Simulation summary

## K2BaSrO6 in R-3c
the learned potential PET-MAD, at its own relaxed structure and not DFT's results
V$_{atom}$ (MLIP): 19.61 Å³ per atom
MLIP formation energy: -1.684 eV per atom
energy above competing phases from a machine-learned potential: 133 meV atom⁻¹

## tetragonal In$_2$HgS$_4$ in I$\bar{4}$
the learned potential PET-MAD, at its own relaxed structure and not DFT's results
V$_{atom}$ (MLIP): 26.25 Å³ per atom
MLIP formation energy: -0.602 eV per atom
energy above competing phases from a machine-learned potential: 37 meV atom⁻¹
experimental value: In2HgS4 (Fd-3m): volume 22.57 Å³/atom (diffraction)

## orthorhombic CuAgS in P2$_1$2$_1$2$_1$
the learned potential PET-MAD, at its own relaxed structure and not DFT's results
V$_{atom}$ (MLIP): 17.34 Å³ per atom
MLIP formation energy: -0.150 eV per atom
energy above competing phases from a machine-learned potential: 33 meV atom⁻¹
experimental value: CuAgS (Pmc21): volume 17.58 Å³/atom (13 K, diffraction)

## tetragonal AlRe$_2$Si in P4mm
the learned potential PET-MAD, at its own relaxed structure and not DFT's results
V$_{atom}$ (MLIP): 13.69 Å³ per atom
MLIP formation energy: -0.261 eV per atom
energy above competing phases from a machine-learned potential: 115 meV atom⁻¹

## tetragonal Ca$_3$Ge$_2$Si$_2$ in P$\bar{4}$m2
the learned potential PET-MAD, at its own relaxed structure and not DFT's results
V$_{atom}$ (MLIP): 22.79 Å³ per atom
MLIP formation energy: -0.593 eV per atom
energy above competing phases from a machine-learned potential: 25 meV atom⁻¹

## cubic ZrK$_4$O$_4$ in P$\bar{4}$3m
the learned potential PET-MAD, at its own relaxed structure and not DFT's results
V$_{atom}$ (MLIP): 19.85 Å³ per atom
MLIP formation energy: -2.023 eV per atom
energy above competing phases from a machine-learned potential: 305 meV atom⁻¹